DFT results

crystal; symmetry; case; experiment; method; remark; result
(11-20)-oriented Ru2CoCu surface; P-6m2; 3.9 Å film; -; HSE06; -; "DOS within ~0.2 eV of EF 0.338 states/eV per atom; spin polarization around the Fermi energy -11.71 %; largest atomic spin magnetic moment 2.261 μB"
Ca2Au3Bi; P6/mmm; -; -; r2SCAN; -; ΔEf -0.70 eV atom⁻¹
PtAg2Cu5; Cm; -; -; PBEsol; -; mean atomic volume 13.3 Å³ per atom
YCu2O4; I41/a; -; -; r2SCAN; -; "DOS within ~0.4 eV of EF 0.235 states/eV per atom; spin polarization around the Fermi energy 86.62 %; largest atomic spin magnetic moment 0.322 μB"
Pd2Au4In5Sn3; P1; -; -; LDA; -; DOS within ~0.4 eV of EF 0.361 states/eV per atom
(001)-oriented Mg6Ga5Al surface; Immm; 19.2 Å film; -; r2SCAN; -; γ_surf 0.72 J/m^2
MnCoGa2; P4/mmm; -; -; PBEsol+DMFT; -; "largest lasting magnetic moment of any d shell in the paramagnetic regime 2.786 μB; max. instantaneous d moment 3.138 μB"
(110)-oriented L-Mg2NF surface; -; 8.9 Å film; -; r2SCAN; -; EA 2.97 eV
CdZn2O3; I4/mmm; (110) surface, 9.0 Å film; -; r2SCAN; -; ionization potential 5.03 eV
Ca4Cu; P-1; Ag_Cu defect, 1 in 6; -; r2SCAN; -; DOS within ~0.4 eV of EF 0.899 states/eV per atom
TiFeIrGa; F-43m; (110) surface, 10.5 Å film; -; vdW-DF2; -; "DOS within ~0.2 eV of EF 0.603 states/eV per atom; spin polarization around the Fermi energy -27.79 %; largest atomic spin magnetic moment 1.681 μB"
Rh3NiB2; C2/m; (100) surface, 16.4 Å film; -; N12; -; E_vac − EF 4.50 eV
ZrNbTe4; C2/m; atomically thin sheet, 1 layer; -; rVV10; -; DOS within ~0.2 eV of EF 0.626 states/eV per atom
ScSbSe2Te; Cm; sheet, 1 layer; -; rVV10; -; ΔEf -0.77 eV atom⁻¹
(001)-oriented Hf2Ta3 surface; C2/m; 14.5 Å film; -; HSE06; -; DOS within ~0.2 eV of EF 0.852 states/eV per atom
Zn4SSe3; P-4m2; As_Se defect (site 2 of 2), 1 in 12; -; BLYP+U; -; "calculated largest Eg near the Fermi energy 0.816 eV; calculated energy gap between occupied and unoccupied states 0.000 eV"
Ti2Pt2Pd; P4/mbm; Ir substituting for Pt, 1 in 12; -; r2SCAN; -; DOS within ~0.4 eV of EF 0.607 states/eV per atom
Mg2NbIn; P4/mmm; Cd_In defect, 1 in 8; -; PBEsol; -; DOS within ~0.4 eV of EF 0.419 states/eV per atom
TaSn3S6Se2; -; neutral V_Sn defect (next to 6 S) in a sheet, 36-atom cell; -; r2SCAN+SOC; doubtful; E_vac − EF 6.38 eV
HgTe; P3221; P_Hg defect, 1 in 12; -; r2SCAN; -; "unit cell dimension a 4.597 Å; lattice constant c 10.44 Å; average nearest-neighbor distance at the 2-coordinate dopant site 2.494 Å; volume change per atom -1.600 %"
MgScPtCu; F-43m; neutral V_Cu defect, 32-atom cell, from the pure elements; -; HSE06; doubtful: it includes the strain energy of another functional's geometry; defect formation enthalpy ΔHf 0.32 eV
Tl2WCl4Br2; C2/m; (110) surface, 11.4 Å film; -; PBEsol; -; γ_surf 0.06 J/m^2
MgSc5Cu4Ni2; Cm; -; -; r2SCAN; -; mean atomic volume 16.3 Å³ per atom
Ag2CdZn3Ga2S8; P1; -; -; HSE06; -; "unit cell dimension a 6.443 Å; length of lattice vector b 6.721 Å; lattice constant c 7.957 Å"
gamma-TaNO; -; Ir_Ta defect (next to 3 N and 3 O), 1 in 12; -; LDA; -; calculated energy gap between occupied and unoccupied states 0.255 eV
(11-20)-oriented Sc4Pt2AgZn surface; R-3m; 4.7 Å film; -; HISS; -; E_vac − EF 3.62 eV
SrMnPdAs2; I-4m2; -; -; HSEsol; -; magnetization M 0.85 Bohr magnetons per atom
Ni4PdAg3; Fmmm; -; -; r2SCAN; -; "DOS within ~0.4 eV of EF 0.852 states/eV per atom; spin polarization around the Fermi energy -64.78 %; largest atomic spin magnetic moment 0.658 μB"
ZnP2; Pna21; -; ZnP2 (P43212): volume = 19.82 Å³/atom (diffraction); r2SCAN; -; mean atomic volume 19.6 Å³ per atom
La6PtSe5; C2/m; Hf_La defect (site 1 of 2), 1 in 18; -; r2SCAN; -; DOS within ~0.4 eV of EF 0.583 states/eV per atom
PbS; P21/m; Au_Pb defect (6-fold site), 1 in 16; -; r2SCAN+rVV10; -; substitution energy 2.15 eV
TeSeO4; Pmc21; -; -; GW (G0W0 from r2SCAN); -; "energy at which optical absorption first reaches 10 per micrometre 5.480 eV; optical reflectance for 589 nm light 12.23 %; refractive index at 589 nm 2.075; extinction coefficient κ (λ = 589 nm) 0.000; refractive index at 193 nm 2.636; extinction coefficient κ (λ = 193 nm) 1.122"